Computed values

Q: What does PBE give for Cu substituting for Co in CoNi2Si6 (space group P-3m1) (1 in 4)?
A: The lattice constant a is 3.823 Å, the lattice constant c is 9.457 Å, the mean distance from the doped site to its 8 nearest neighbours is 2.394 Å and the change in volume per atom is 1.483 %.

Experimentally, YAlO3 (P63/mmc) has a volume of 12.34 Å³/atom (diffraction).
Q: What does LDA give for yttrium monoaluminate (space group R-3c)?
A: The volume is 9.7 Å³/atom.

Task: estimate the r²SCAN+D3(BJ) result for a neutral vacant In site (Va_{In}) in HgAlInS2Se2 (space group C2) (supercell size: 35 atoms).
Answer: theoretical widest gap near the Fermi level 0.767 eV and theoretical gap between filled and empty levels 0.764 eV

Q: What does PBE give for a neutral As-on-Al antisite (next to 4 P) in Ga2Al3P3As2 (space group Cm) (30-atom cell)?
A: The theoretical widest gap near the Fermi level is 0.554 eV and the theoretical gap between filled and empty levels is 0.554 eV.

In experiments on InSe (layered, R3m), the electron affinity is 4.45 eV (few layers).
Task: estimate the HSE06@PBE result for a sheet of monoclinic indium(II) selenide (3 ML).
Answer: electron affinity 3.89 eV

Task: estimate the PBE result for Ni3In2Sb2(001) surface (space group C2/m) (film thickness 15.4 Å).
Answer: theoretical band gap 0.00 eV

When the (110) surface of AlSb (F-43m) is measured, the electron affinity is 3.65 eV (single crystal, (110) face, photoelectric threshold minus gap).
Q: What does LDA give for aluminium antimonide(110) surface (film thickness 13.1 Å)?
A: The electron affinity is 4.43 eV.

Q: What does MACE-MPA-0 (machine-learned potential) give for ordered Ta0.5Nb0.5C (space group P-6m2)?
A: The shear modulus (Hill average) is 152.1 GPa, the Young's modulus (Hill average) is 396.3 GPa, the elastic constant C11 is 605.5 GPa, the elastic constant C12 is 258.9 GPa, the elastic constant C13 is 222.5 GPa and the elastic constant C33 is 441.5 GPa.